Computed values

rhombohedral GeTe by vdW-DF2 -> unit cell dimension a 4.362 Å, lattice parameter c 12.302 Å; vs experiment: a = 4.165, c = 10.67 Å (rhombohedral distorted rocksalt, 309 K, hexagonal setting, neutron powder diffraction)
MnTbO3 (Pnma, orthorhombic) by r2SCANh (remark: without LO-TO splitting) -> highest phonon wavenumber at q = 0 (without LO–TO splitting) 667 1/cm; vs experiment: highest zone-centre phonon = 644.4 cm⁻¹ (orthorhombic perovskite, single crystal, 300 K, far-infrared reflectivity)
Ti2La2O7 (P21, monoclinic) by r2SCAN+D3 -> calculated lowest direct bandgap 3.32 eV; vs experiment: optical gap = 4.0 eV
CsCl-type MgY by HSEsol -> bulk elastic modulus 46 GPa; vs experiment: bulk modulus = 42 GPa (Voigt average from measured stiffnesses)